Simulation summary

HSE06 hybrid DFT run on gurimite (barium orthovanadate) finished: theoretical least direct gap = 5.56 eV; vs experimental value: band gap 3.8 eV (powder, diffuse reflectance)
r2SCAN meta-GGA run on TaSbO4 [P21/c] (remark: without LO-TO splitting) finished: highest zone-center phonon = 817 cm⁻¹
r2SCAN+rVV10 run on CdSbSe2I [C2/m] finished: volume = 29 Å³ per atom
r2SCAN meta-GGA run on CdK2P2O7 [C2/c] finished: density = 3.64 g/cm³, energy above competing phases = -25 meV/atom, cohesive energy = 4.79 eV/atom
r2SCAN meta-GGA run on Al2Ga2Li [I4/mmm] finished: volume = 19 Å³ per atom
r2SCAN+rVV10 run on Ga2As2Te5 [P-3m1] finished: volume = 29 Å³ per atom
PBEsol, fully quasi-harmonic run on Bi2NdLi3 [P-3m1] finished: mean linear thermal expansion at 300 K in the full quasi-harmonic approximation by PBEsol = 23.4 10⁻⁶/K
a calculation of effective masses (r2SCAN on HSE06's structure, without spin-orbit coupling) run on KNbS2 [P63/mmc] finished: mean hole mass = 0.54 mₑ, density-of-states mass of the electrons = 3.84 mₑ, electron mass in the lightest direction = 0.59 mₑ, electron mass in the heaviest direction = 1.21 mₑ, electrons' distance to the next band at their edge = 0.54 eV, density-of-states mass of the holes = 0.54 mₑ
r2SCAN meta-GGA run on In2TlBr3 [Cmcm] finished: mean hole mass within the layers in r2SCAN = 0.27 mₑ
r2SCAN+rVV10 run on Li2S (lithium sulphide) [P42/mnm] finished: formation energy = -1.4 eV per atom; vs experimental value: Li2S (Fm-3m): formation enthalpy -106.9 kcal/mol (298 K)
the static χ⁽²⁾, static, by perturbation theory run on LaOHSe [P21/m] finished: static d for like polarisations in the best direction = 0.00 pm/V, powder's static d = 0.00 pm/V
r2SCAN meta-GGA run on AcScSe2S [Cmcm] finished: volume = 26 Å³ per atom